DFT results

Crystal & Symmetry & Functional & Result & experimental value \\
\hline
tetragonal Mn$_5$Ga$_3$Al$_2$ & P4/mmm, #123 & r²SCAN & max. atomic moment 3.44 μ_B; μ_0M_s 0.00 T; abs(P(E$_F$)) 0.0 %; ferromagnetic stabilization energy relative to the lowest competing magnetic order -61 meV per magnetic atom & - \\
rhombohedral LaThS$_2$ & R$\bar{3}$m, #166 & r²SCAN & atomic volume 24.4 A^3/atom & - \\
hexagonal TiPd$_2$ & P6$_4$22, #181 & GGA-PBE & net magnetic moment μ 0.00 μB per atom & - \\
rhombohedral Gd(OH)$_3$ & R3c, #161 & r2SCAN+rVV10 & formation energy per atom -2.00 eV per atom & - \\
rhombohedral Lu$_2$Te$_3$ & R$\bar{3}$c, #167 & r2SCAN+rVV10 & atomic volume 33.2 A^3/atom & - \\
triclinic H$_2$PO$_2$Cl & P1, #1 & r2SCAN+D4 & atomic volume 15.1 A^3/atom & - \\
monoclinic AuAsO$_4$ & C2/c, #15 & r²SCAN & net magnetic moment μ 0.00 μB per atom & - \\
SbSBr & Pnma & optB86b-vdW & atomic volume 26.6 A^3/atom & volume 26.75 Å³/atom (diffraction) \\
La3PtAu2As3 & P-6m2 & r²SCAN & net magnetic moment μ 0.00 μB per atom & - \\
hexagonal NdMn$_6$GaSn$_5$ & P$\bar{6}$m2, #187 & r²SCAN & formation energy per atom -0.20 eV per atom & - \\
monoclinic Na$_2$GeReO$_6$ & P2$_1$/c, #14 & r²SCAN & formation energy per atom -1.81 eV per atom & - \\
rhombohedral FeVMoO$_7$ & R3, #146 & r2SCAN+U & crystal density 3.00 g/cm^3; formation energy with respect to competing phases 7 meV atom⁻¹ & - \\